Computed values

Q: What does DFT (PBE) give for Pt2PdNiGe4 (space group Pm) (-3% uniaxial strain along [001])?
A: The density of electronic states g(E) within roughly 0.2 eV on either side of the Fermi level is 0.288 states/eV per atom, the strain energy Es is 5.208 meV/atom and the axial stress under uniaxial loading (tensile positive) is -3.303 GPa.

Q: What does GLLB-SC give for a 2D sheet of GeTe?
A: The calculated direct band gap is 1.166 eV.

Task: estimate the DFT (PBEsol) result for B2SbAs (space group P-4m2).
Answer: bulk modulus B0 120 GPa

Task: estimate the TPSS result for VSr2AlO6 (space group P4/mmm, no. 123) (remark: doubtful: it includes the strain energy of another functional's geometry).
Answer: formation energy -2.89 eV per atom

Q: What does DFT (PBE) give for Li2TaNbO6 (space group R3) (+2% biaxial strain in the (0001) plane)?
A: The mean atomic volume is 11.2 Å^3/atom.

Q: What does DFT (r2SCAN) give for a 2D sheet of Ge2Bi3SbTe8 (biaxially strained in plane by -1.5%)?
A: The calculated VBM–CBM gap is 1.14 eV.

Q: What does GFN1-xTB (tight binding) give for GeSi3 (space group R3m, no. 160) (P = 4 GPa)?
A: The lowest Γ-point phonon frequency excluding acoustic modes (imaginary reported as negative) is 70.89 cm-1.

Q: What does DFT-LDA give for TiZrCaSrO6 (space group I-4, no. 82) (+2% uniaxial strain parallel to [100])?
A: The strain energy Es is 3.235 meV/atom and the axial stress under uniaxial loading (tensile positive) is 4.306 GPa.

Q: What does WC give for a 2D sheet of Zn2PBr?
A: The lowest Γ-point phonon frequency excluding acoustic modes (imaginary reported as negative) is 46.46 cm-1.

Q: What does optB88-vdW give for Cs4TlNbBr12 (space group R-3m)?
A: The mean atomic volume is 35.8 Å^3/atom.

Task: estimate the DFT (PBE) result for Pd3AgCu2Sn2 (space group Pm) (+0.8% biaxial strain in the (001) plane).
Answer: cell length a 5.060 Å, cell parameter along the b axis 4.594 Å, c 5.668 Å, ρ 9.977 g/cm^3, mean NN distance 2.746 Å and shortest center-to-vertex distance in the Cu coordination polyhedron 2.736 Å

Q: What does WC give for SnZnS2 (space group R-3m, no. 166) (remark: without LO-TO splitting)?
A: The top zone-centre optical mode is 266 cm-1.

Task: estimate the PBE+D3(BJ) result for SnTiS4 (space group P2/m, no. 10) (remark: without LO-TO splitting).
Answer: top zone-centre optical mode 352 cm-1

Q: What does DFT (PBEsol) give for HfSiC2 (space group R3m, no. 160) (+3% (0001) biaxial strain)?
A: The ε⊥ (normal to the (0001) plane) is -1.624 %.

Task: estimate the SevenNet-0 (machine-learned potential) result for La2TiBiO6 (space group R3).
Answer: polycrystalline shear modulus in the Voigt-Reuss-Hill approximation 23.76 GPa, Young's modulus E in the Hill approximation 63.53 GPa, C11 150.5 GPa, C12 106.1 GPa, C13 45.36 GPa and C33 47.39 GPa

Q: What does PET-OMAD-S (machine-learned potential) give for AuNaCl2 (space group Amm2, no. 38)?
A: The formation energy is -0.77 eV per atom.

Q: What does DFT (PBE) give for Cr3C2N (space group P-62m) (+1.6% biaxial strain in the (0001) plane, other dimensions held) (remark: doubtful)?
A: The density of electronic states g(E) within roughly 0.2 eV on either side of the Fermi level is 0.414 states/eV per atom, the strain energy Es is 9.429 meV/atom and the average in-plane stress (tensile positive) is 11.91 GPa.

Q: What does DFT (PBEsol) give for NiAs-type MoN (space group P63/mmc, no. 194)?
A: The mean atomic volume is 9.8 Å^3/atom.
In the lab, MoN (P63mc) shows a volume of 10.01 Å³/atom (diffraction).

Q: What does GW (G0W0 from PBE) give for B3 ZnO?
A: The calculated direct band gap is 1.671 eV.
When ZnO (F-43m) is measured, the band gap is 3.27 eV (zinc blende).

Task: estimate the PET-OMat-S (machine-learned potential) result for zincblende BP (-0.5% uniaxial strain parallel to [111]).
Answer: strain energy Es 0.321 meV/atom and axial stress under uniaxial loading (tensile positive) -1.810 GPa

Q: What does PBE+D3(BJ) give for PbBaPI (space group Pmm2, no. 25)?
A: The mean atomic volume is 46.5 Å^3/atom.

Q: What does PBEsol+D3(BJ) give for Ga5InP6 (space group Cm, no. 8) (sheared by +1.2% between the [100] and [001] axes)?
A: The calculated direct band gap is 1.019 eV.

Task: estimate the revTPSS result for Zn4Mn (space group Im-3m, no. 229) (+2% uniaxial strain parallel to [001]) (remark: not the ground state; doubtful).
Answer: density of electronic states g(E) within roughly 0.4 eV on either side of the Fermi level 0.732 states/eV per atom

Task: estimate the DFT (PBEsol) result for SnAg2Au (space group Pmm2, no. 25) (-0.8% (010) biaxial strain).
Answer: density of electronic states g(E) within roughly 0.2 eV on either side of the Fermi level 0.287 states/eV per atom, strain energy Es 1.013 meV/atom and average in-plane stress (tensile positive) -1.071 GPa